At the GGA-PBE level, La₂O₂Se (lanthanum oxyselenide) (P-3m1, no. 164) ((0001)-plane biaxial strain: -2%) shows a volume per atom of 20.4 Å^3/atom. In experiments on unstrained La2O2Se (P-3m1), the volume is 20.44 Å³/atom (diffraction). At the GGA-PBE level, AlNbO4 (Cmmm) (+2% biaxial strain in the (001) plane, other dimensions held) shows a hole conductivity effective mass (directional harmonic mean) of 1.833 mₑ, a ΔE vs. the undeformed cell of 10.64 meV/atom and an average in-plane stress (tensile positive) of 8.107 GPa. According to PET-OMat-S (machine-learned potential), NbTiMoN₃ (Amm2, no. 38) ((001)-plane biaxial strain: -1.6%) has a ΔE vs. the undeformed cell of 12.36 meV/atom and an average in-plane stress (tensile positive) of -12.16 GPa. According to PBEsol+D3(BJ), SnCdSe₂ (P4/mmm, no. 123) (remark: without LO-TO splitting) has a top zone-centre optical mode of 145 cm⁻¹. According to r2SCAN+SOC, Ta₃C₂Si (P6₃/mmc, no. 194) ((0001)-plane biaxial strain: -1.5%) has a density of states N(E) averaged over approximately EF ± 0.4 eV of 0.416 states/eV per atom. At the SevenNet-0 (machine-learned potential) level, HfZr₂N₃ (C2/m, no. 12) (ε_[001] = -3%, uniaxial) shows a volume per atom of 12.0 Å^3/atom. According to PET-OMAD-S+D3(BJ) (machine-learned potential), a 2D slab of Al₂TeSe has a heat of formation of -0.30 eV atom⁻¹. According to GGA-PBEsol, Sc₃SbSeTe₅ (Cm, no. 8) has an average Sc-site bond length (6 nearest neighbors) of 2.902 Å. According to r2SCAN+rVV10, TiIr2NiSi4 (Pm) has a calculated electronic band gap of 0.00 eV. According to r²SCAN, Sr₂SnTiO₆ (Pmm2, no. 25) has a volume per atom of 12.8 Å^3/atom. At the WC level, GaAlAs₂ (P3m1, no. 156) shows a calculated electronic band gap of 0.49 eV. At the revPBE+D3(BJ) level, In5P2As3 (R3m) (remark: doubtful: it includes the strain energy of another functional's geometry) shows a heat of formation of -0.13 eV atom⁻¹. According to r²SCAN, Mg3S2Te (P3m1) (remark: doubtful: it includes the strain energy of another functional's geometry) has a heat of formation of -1.40 eV atom⁻¹. At the GGA-PBEsol level, Sn₅C₄Ge (R3m, no. 160) (remark: doubtful: the cells may differ in a second way, such as a distortion that only some of them made, so their differences needn't come from the stated change) shows a lattice parameter a of 3.523 Å and a c of 50.56 Å. According to r²SCAN, BiFeO₃ (bismuth ferrite) (R3m, no. 160) (remark: doubtful: it includes the strain energy of another functional's geometry) has a heat of formation of -1.48 eV atom⁻¹. At the r2SCAN+rVV10 level, Ge2Sb2Te5 (P-1) (remark: doubtful: it includes the strain energy of another functional's geometry) shows an energy per atom referenced to the Cm atomic arrangement of 4.947 meV/atom. At the GFN1-xTB (tight binding) level, NbW3Se8 (Pmm2) (+3.6% uniaxial strain along [100], other dimensions held) shows a calculated electronic band gap of 0.00 eV. According to MACE-MPA-0+D3(BJ) (machine-learned potential), AgCuSe (copper silver selenide) (Cmcm, no. 63) (remark: without LO-TO splitting) has a top zone-centre optical mode of 239 cm⁻¹. According to GGA-PBEsol, BaSrIrO₄ (I4mm, no. 107) (+2.4% biaxial strain in (001), no Poisson relaxation) has an average nearest-neighbor distance of 2.177 Å, a shortest O–neighbor distance in the first coordination shell of 2.024 Å and a maximum distance from O to its first-shell neighbors of 2.066 Å. At the r²SCAN level, NaLi2Bi3S6 (C2/m) (+3% biaxial strain in the (010) plane) shows a lowest zone-center optical phonon frequency (negative if imaginary) of -97.22 cm⁻¹, a one-third of the trace of the high-frequency dielectric tensor of 8.039 and a mean long-wavelength refractive index of 2.835. At the GGA-PBEsol level, 2H-CuAlO2 (P63/mmc) (at 10 GPa) shows a lowest zone-center optical phonon frequency (negative if imaginary) of 66.46 cm⁻¹ and a one-third of the trace of the high-frequency dielectric tensor of 5.791. In the lab, CuAlO2 (R-3m) at ambient pressure shows an electronic permittivity of 5.1 (single crystal, in the basal plane, fit to refractive-index dispersion from interference fringes). According to GGA-PBE, ZrHfO₄ (P2₁/m, no. 11) has a volume per atom of 11.9 Å^3/atom. At the GGA-PBE level, NiSi (nickel monosilicide) (P6₃/mmc, no. 194) (NiAs-type starting geometry) shows a heat of formation of -0.40 eV atom⁻¹. When NiSi (Pnma) is measured, the formation enthalpy is -20.6 kcal/mol (298 K). According to GW (G0W0 from PBE), calcite-type zinc carbonate has a calculated Eg^dir of 6.853 eV. At the HSE level, CsLuS2 (P63/mmc) (+3% biaxial strain in the (0001) plane, other dimensions held) shows a calculated Eg^dir of 3.906 eV. According to AIREBO (force field), diamond (carbon) ((111)-plane biaxial strain: -0.5%) has a ΔE vs. the undeformed cell of 1.258 meV/atom and an average in-plane stress (tensile positive) of -7.268 GPa. According to GGA-PBE, ScInGa₂N₄ (Pm, no. 6) (ε_[100] = +1.5%, uniaxial) has a lowest zone-center optical phonon frequency (negative if imaginary) of 99.04 cm⁻¹. According to GGA-PBE, WSiO4 (F-43m) (at 1.5 GPa) has a volume per atom of 22.2 Å^3/atom. At the GGA-PBEsol level, InGaPAs (R3m) shows a heat of formation of -0.26 eV atom⁻¹. At the PBE+D3(BJ) level, Ti₂Pt₂SSe₇ (P3m1, no. 156) shows a heat of formation of -0.75 eV atom⁻¹. At the GGA-PBE level, Fe₈Co₇Ni (P4/mmm, no. 123) (at p = 3 GPa) (remark: doubtful) shows a net spin moment of 2.22 μB/atom. According to PET-OMAD-S (machine-learned potential), CuPt-ordered InGaAs₂ (R3m, no. 160) ((0001)-plane biaxial strain: -1%) has a ΔE vs. the undeformed cell of 2.009 meV/atom and an average in-plane stress (tensile positive) of -1.248 GPa.